## LaYO3 in P3m1, (11-20) surface, 5.7 Å film
HSE06@PBE results
EA: 1.14 eV

## monoclinic TiGe2O6(001) surface in C2, monoclinic, 17.3 Å thin film
DFT (r2SCAN) results
EA: 4.05 eV

## WMoSe4 in Pmma, sheet, 2 layers
rev-vdW-DF2 results
EA: 4.13 eV

## In3Al2NAs4 in R3m, (010) surface, 6.0 Å film
DFT (PBEsol) results
EA: 4.61 eV

## orthorhombic YScInN3(010) surface in Imm2, orthorhombic, 7.1 Å thin film
DFT (PBE) results
EA: 2.70 eV

## monoclinic Bi3SbSe3Te3(010) surface in Cm, monoclinic, 8.5 Å thin film
SCAN results
EA: 4.16 eV

## rhombohedral RbCd4As3(11-20) surface in R-3m, rhombohedral, 8.9 Å thin film
DFT (PBE) results
EA: 3.67 eV

## HgI2-type ZnCl2, free-standing 2D crystal, layer count 1
HSE06@PBE results
EA: 3.02 eV

## alpha-GaN(10-10) surface, 13.8 Å thin film
DFT (r2SCAN) results
EA: 3.87 eV
expt.: electron affinity = 4.06 eV ((10-10) face, scanning tunnelling spectroscopy in vacuum)

## trirutile-type MgTa2O6(001) surface, 4.6 Å thin film
DFT (PBE) results
EA: 5.87 eV

## 1T-HfSe2, free-standing 2D crystal, 3-layer-thick film
PBE+D3(BJ) results
EA: 5.07 eV

## GeSSe, neutral Se-on-Ge antisite defect (Se_Ge) in a sheet, 36-atom simulation cell, biaxially strained in-plane by -1%
DFT (LDA) results
remark: doubtful
EA: 5.81 eV

## monoclinic Mo3Se5Te in Cm, monoclinic, free-standing 2D crystal, layer count 1
HSE06@PBE results
remark: doubtful
EA: 3.28 eV

## SnBiSbTe4, sheet
DFT (PBE) results
EA: 4.34 eV

## orthorhombic Ta2O5(010) surface in Cmmm, orthorhombic, 6.5 Å thin film
DFT (LDA) results
EA: 4.06 eV
expt.: Ta2O5 (phase not stated): electron affinity = 3.3 eV

## wurtzite BN(11-20) surface, 3.8 Å thin film
DFT (PBEsol) results
EA: 4.15 eV
expt.: BN (cubic, F-43m): electron affinity = -0.3 eV

## trigonal Ge5Si(11-20) surface in P3m1, trigonal, 8.1-Å-thick slab passivated with hydrogen
DFT (PBE) results
EA: 3.49 eV

## KRbAu2 in Fm-3m, (110) surface, 8.7 Å film
PBE+D3 results
EA: 2.70 eV

## orthorhombic CdSn3O4 in Amm2, orthorhombic, free-standing 2D crystal, layer count 1
PBE+D3(BJ) results
remark: doubtful
EA: 3.58 eV

## AlSb, film with its surfaces parallel to the (11-20) planes, about 11 Å thick, with arsenic in place of the outermost antimony
DFT (PBEsol) results
EA: 4.03 eV

## triclinic ordered Al0.25In0.75Se in P1, triclinic, free-standing 2D crystal, 2-layer-thick film
rVV10 results
remark: doubtful
EA: 4.23 eV

## rhombohedral GaAlO3(0001) surface in R-3, rhombohedral, 13.4 Å thin film
WC results
EA: 3.07 eV

## rhombohedral Li4CaMgSi2(11-20) surface in R3m, rhombohedral, 6.7 Å thin film
r²SCAN+D4 results
EA: 3.14 eV

## rhombohedral GeBiInTe4 in R3m, rhombohedral, free-standing 2D crystal, 2-layer-thick film
hybrid DFT (HSE06) results
remark: doubtful
EA: 4.51 eV